With HSE06, we obtain for Zr$_{4}$AgZn(110) surface (P4/mmm) (4.6 Å thick film) a mean density of states in a window of roughly ±0.2 eV centred on E$_{F}$ of 0.971 states/eV per atom.

With r2SCAN+rVV10+SOC, we obtain for SrLa$_{4}$Se$_{5}$ (I4/mmm) a mean density of states in a window of roughly ±0.2 eV centred on E$_{F}$ of 0.521 states/eV per atom.

Calculations on Pt$_{7}$Sn$_{3}$(110) surface (C2/m) (7.6 Å thick film) with rMS-RPBEl yield a mean density of states in a window of roughly ±0.2 eV centred on E$_{F}$ of 0.491 states/eV per atom.

Calculations on the (101) surface of Lu2BiO2 (I4/mmm) (7.2 Å film) with HSEsol yield a mean density of states in a window of roughly ±0.2 eV centred on E$_{F}$ of 0.188 states/eV per atom.

Calculations on C1b NiMnSb with LDA yield a mean density of states in a window of roughly ±0.2 eV centred on E$_{F}$ of 0.259 states/eV per atom, a ⟨v$_{F}$⟩ of 7.734 10⁵ m/s, a spin polarisation in the vicinity of the Fermi level of 82.72 % and a maximum spin magnetic moment on a single atom of 3.694 μ_B. Experiment gives it an ordered moment of 3.85 μB (for Mn, XMCD sum rules).

With optB88-vdW, we obtain for In$_{4}$SnTe$_{5}$(100) surface (I4/mmm) (8.8 Å thick film) a mean density of states in a window of roughly ±0.2 eV centred on E$_{F}$ of 0.471 states/eV per atom.

With r2SCAN, we obtain for HfCuGe$_{2}$(100) surface (P4/nmm) (3.8 Å thick film) a mean density of states in a window of roughly ±0.2 eV centred on E$_{F}$ of 0.413 states/eV per atom.

Calculations on VMo$_{2}$(001) surface (I4/mmm) (13.8 Å thick film) with HSE06 yield a mean density of states in a window of roughly ±0.2 eV centred on E$_{F}$ of 0.850 states/eV per atom.

Calculations on TaW$_{4}$Mo$_{5}$(101) surface (P4/mmm) (12.4 Å thick film) with PBEsol (remark: doubtful) yield a mean density of states in a window of roughly ±0.2 eV centred on E$_{F}$ of 0.704 states/eV per atom.

With PBEsol, we obtain for MgPtNiAl(110) surface (F-43m) (8.5 Å thick film) a mean density of states in a window of roughly ±0.2 eV centred on E$_{F}$ of 0.403 states/eV per atom.

With PBEsol, we obtain for V3W5 (P4/mmm) a mean density of states in a window of roughly ±0.2 eV centred on E$_{F}$ of 0.516 states/eV per atom, a Hill-averaged shear modulus G$_{H}$ of 105.6 GPa, a polycrystalline Young's modulus (Hill) of 281.0 GPa, a single-crystal elastic constant C11 of 463.9 GPa, a single-crystal elastic constant C12 of 180.4 GPa and a single-crystal elastic constant C13 of 183.1 GPa.

With r2SCAN+SOC, we obtain for Rh$_{2}$Au$_{3}$Zn$_{4}$(0001) surface (P-3m1) (8.2 Å thick film) a mean density of states in a window of roughly ±0.2 eV centred on E$_{F}$ of 0.456 states/eV per atom.

Calculations on Ti$_{5}$Sb(100) surface (Cmmm) (12.0 Å thick film) with HSE06 yield a mean density of states in a window of roughly ±0.2 eV centred on E$_{F}$ of 0.732 states/eV per atom.

With r2SCAN-L, we obtain for PdAg$_{3}$(0001) surface (P6$_{3}$/mmc) (11.6 Å thick film) (remark: doubtful) a mean density of states in a window of roughly ±0.2 eV centred on E$_{F}$ of 0.293 states/eV per atom.

With PBEsol, we obtain for Zr$_{2}$NbRh(110) surface (P4/mmm) (4.7 Å thick film) a mean density of states in a window of roughly ±0.2 eV centred on E$_{F}$ of 1.164 states/eV per atom.

With r2SCAN, we obtain for a thin film exposing the (010) face of Mg$_{2}$PtAg$_{3}$O$_{6}$ (~14 Å slab cut parallel to {11-20} of the hexagonal parent structure, with Sr occupying the outermost Mg sites) a mean density of states in a window of roughly ±0.2 eV centred on E$_{F}$ of 0.556 states/eV per atom.